Calculated properties

| Crystal | Space group | Case | Theory | Remark | Result | measured |
|---|---|---|---|---|---|---|
| Ge | Ia-3 | - | Tersoff (force field) | - | volume 21.0 Å3/atom | Ge (Fd-3m): volume = 22.64 Å³/atom (298 K, diffraction) |
| Y2FeAlO6 | Fm-3m | at 20 GPa | SevenNet-l3i5 (machine-learned potential) | - | volume 9.9 Å3/atom | - |
| TaNbP2 | Pmm2, No. 25 | - | optB88-vdW | - | volume 16.2 Å3/atom | - |
| AgCuHgI4 | P222, No. 16 | - | DFT-PBE | - | directional harmonic mean hole mass ⟨1/mh*⟩⁻¹ 0.584 m0 | - |
| YScV2O6 | P-3m1, No. 164 | - | DFT-PBE | - | net magnetic moment μ 0.32 μ_B/atom | - |
| tetragonal PbTiO3 | P4mm | - | WC | - | calculated bandgap energy 1.70 eV | - |
| In2Hf2O7 | C2/m, No. 12 | - | SevenNet-l3i5 (machine-learned potential) | doubtful: the cell is unstable against strain in DFT | G_VRH 28.72 GPa; VRH-averaged elastic modulus E 79.07 GPa; polycrystalline Poisson's ratio ν (Hill average) 0.376; vL (polycrystal) 4.629 km s⁻¹; transverse wave speed cT in a polycrystalline solid 2.061 km s⁻¹; elastic Debye temperature θD 277.1 K | - |
| AlGaV2Se8 | C2 | +1.5% biaxial strain in the (001) plane | revPBE | doubtful: it includes the strain energy of another functional's geometry | E_strain -9.050 meV/atom | - |
| Sc2BiFeO6 | Cm, No. 8 | -2% (001) biaxial strain | DFT-PBEsol | - | largest atomic spin magnetic moment 3.834 Bohr magnetons; E_strain 3.540 meV/atom; ⟨σ∥⟩ (tension positive) -1.465 GPa | - |
| TaSn2S3Se3 | P3m1 | - | optB88-vdW | - | N(E) within ~0.2 eV of EF 0.289 states/eV per atom | - |
| Pt | Fm-3m | - | PBE+SOC | - | N(E) within ~0.2 eV of EF 1.578 states/eV per atom; avg. Fermi velocity vF 4.075 10⁵ m/s | - |
| Cr3Co3Ir2 | P-6m2, No. 187 | +0.8% (0001) biaxial strain | DFT-r2SCAN | - | N(E) within ~0.2 eV of EF 1.029 states/eV per atom; E_strain 2.888 meV/atom; ⟨σ∥⟩ (tension positive) 4.773 GPa | - |
| HfZrS4 | P-4m2, No. 115 | - | DFT-PBEsol | - | E_f -1.38 eV/atom | - |
| NbWMoSi6 | Imm2, No. 44 | - | MACE-MPA-0 (machine-learned potential) | - | E_f -0.44 eV/atom | - |
| rock-salt cadmium(II) telluride | Fm-3m, No. 225 | - | DFT-PBEsol | - | volumetric mass density 7.354 g/cm3; average nearest-neighbor distance ⟨dNN⟩ 3.004 Å; unit-cell parameter a 6.007 Å; ⟨d⟩ from the Cd site to its 6 NNs 3.004 Å | CdTe (F-43m): density = 5.86 g/cm³ (300 K) |
| Ga2TeSe | P-6m2, No. 187 | ordering with P-6m2 symmetry, 5% of pairs unlike | vdW-DF-C09 | - | directional harmonic mean hole mass ⟨1/mh*⟩⁻¹ 0.126 m0 | - |
| GePbC2 | P-6m2, No. 187 | - | r2SCAN+rVV10 | - | E_f 1.59 eV/atom | - |
| YRu4Al8 | I4/mmm, No. 139 | - | RPBE | doubtful: it includes the strain energy of another functional's geometry | E_f -0.54 eV/atom | - |
| 24R-SiC | R3m | -1.2% uniaxial strain along [1-100] | DFT-PBE | - | E_strain 2.208 meV/atom; uniaxial tensile stress (negative in compression) -5.560 GPa | - |
| Sn2GeSiO8 | Cmmm, No. 65 | +0.75% axial strain in the [010] direction | rigid-ion Morse (force field) | - | E_strain 0.854 meV/atom; uniaxial tensile stress (negative in compression) 3.485 GPa | - |
| Si2N2O (disilicon dinitride oxide) | Cmc21, No. 36 | +1% axial strain in the [001] direction | DFT-PBEsol | without LO-TO splitting | highest phonon wavenumber at q = 0 (without LO–TO splitting) 1060 cm^-1 | - |
| CdZnAl4O8 | F-43m, No. 216 | - | TPSS | - | calculated smallest valence-to-conduction band gap at the same k-point 3.244 eV | - |
| MnFe2Co | Pmmm, No. 47 | [100] axis strained by -2.25%, remaining dimensions unchanged | WC | - | N(E) within ~0.2 eV of EF 0.916 states/eV per atom; avg. Fermi velocity vF 2.674 10⁵ m/s; electron spin polarization in an energy window around EF 55.89 %; largest atomic spin magnetic moment 2.489 Bohr magnetons | - |
| ZrSiO4 (zirconium(IV) silicate) | Imm2, No. 44 | shear strain of +1.2% between the [100] and [001] directions | DFT-PBE | doubtful | directional harmonic mean hole mass ⟨1/mh*⟩⁻¹ 2.857 m0 | - |
| orthorhombic zinc silicon nitride | Pna21, No. 33 | - | DFT-r2SCAN | - | electron effective mass m* 0.34 m0 | - |
| Ce4AuPdCu2 | Pmmm | at 4 GPa | MACE-MPA-0 (machine-learned potential) | - | volume 20.3 Å3/atom | - |
| fcc iridium | - | - | GFN1-xTB (tight binding) | - | vL (polycrystal) 4.129 km s⁻¹; transverse wave speed cT in a polycrystalline solid 2.284 km s⁻¹; elastic Debye temperature θD 305.5 K | longitudinal speed of sound = 5.416 km/s (cubic, 0 K), transverse speed of sound = 3050 m/s (fcc), Debye temperature = 430 K (fcc) |
| rock-salt vanadium(III) nitride | - | - | DFT (LDA) | without LO-TO splitting | highest phonon wavenumber at q = 0 (without LO–TO splitting) 407 cm^-1 | - |
| SrCaGa2H2F8 | I4/mmm, No. 139 | -2% (100) biaxial strain | PET-OMat-S (machine-learned potential) | - | E_strain 5.538 meV/atom; ⟨σ∥⟩ (tension positive) -3.406 GPa | - |
| HfZrTi4N6 | C2/m, No. 12 | - | optB88-vdW | - | N(E) within ~0.4 eV of EF 0.384 states/eV per atom | - |
| InTe (indium(II) telluride) | - | sheet, lattice parameters set to InSe values | DFT (LDA) | - | calculated bandgap energy 1.02 eV | - |
| CaSO4 (anhydrous calcium sulfate) | F-43m, No. 216 | -2% axial strain in the [111] direction | PBEsol+D3(BJ) | - | E_strain 0.486 meV/atom; uniaxial tensile stress (negative in compression) -0.302 GPa | - |